Si4Ge3C in P-43m, No. 215, Al substituting for Si, 12.5% Al
functional: PBE
density of states within about 0.4 eV of the Fermi level: 0.210 states/eV per atom

Na2CdPb in F-43m, No. 216, (110) facet, 5.3 Å film
functional: PBE
surface energy: 0.3 J/m2

ordered In1.5Al0.5BSb3 in P2, No. 3, Si substituting for Sb (next to 1 B), 1 in 12
functional: SevenNet-0 (machine-learned potential)
substitution energy: 0.4 eV

Ga2InN3 in P3m1, Ge substituting for In, 1 in 4
functional: PBE
remark: doubtful: it includes the strain energy of another functional's geometry
substitution energy: -0.3 eV

ZrTiN in Pmn21, No. 31
functional: PET-MAD-S 1.6 (machine-learned potential)
volume: 14 Å³/atom

CoNiB in Ima2, No. 46, (010) facet, 4.9 Å film
functional: PBEsol
mean distance to the nearest neighbour: 1.972 Å
distance between the film's outermost nuclei: 3.940 Å
shortest distance between two atoms: 1.951 Å

YAuZn4 in P6/mmm
functional: PBE
density of states within about 0.4 eV of the Fermi level: 0.402 states/eV per atom
shear modulus (Hill average): 27.82 GPa
Young's modulus (Hill average): 75.11 GPa
elastic constant C11: 143.5 GPa
elastic constant C12: 57.37 GPa
elastic constant C13: 61.53 GPa

GaAlO3 in R-3, No. 148, (11-20) facet, 4.9 Å film
functional: PBE
ionization potential: 6.7 eV

NaSbSSe in R3m, No. 160, neutral H in an interstitial position, 28-atom cell
functional: HSE06
calculated widest gap near the Fermi level: 1.126 eV
largest spin moment on one atom: 0.055 μB

WMo3 in Cmme, (110) surface, 3.9 Å film
functional: PET-OMat-S (machine-learned potential)
surface energy: 3.0 J/m2

Si2As3PO14 in P1
functional: HSE06
calculated band gap: 4.7 eV

LaAlO3 in I4/mcm, No. 140, (100) facet, 5.4 Å film
functional: PBEsol+D3
calculated smallest direct gap: 3.811 eV
experimental value: bulk LaAlO3 (R-3c): band gap 5.6 eV (single crystal, optical measurement)

LiZnN in F-43m, (110) surface, 10.4 Å film
functional: RPBE+D3
remark: doubtful: it includes the strain energy of another functional's geometry
surface energy: 1.5 J/m2

GaAlInP3 in P3m1, Mg substituting for Al, 1 in 4
functional: r2SCAN
substitution energy: 1.1 eV

NaSbSeTe in Pmn21, No. 31, neutral Na vacancy, 32-atom cell, from the pure elements
functional: PBEsol+D3
remark: doubtful: it includes the strain energy of another functional's geometry
formation energy: 3.1 eV

RuIr, (0001) film, about 9 Å thick ({0001} on the underlying hexagonal axes)
functional: LDA
density of states within about 0.2 eV of the Fermi level: 0.915 states/eV per atom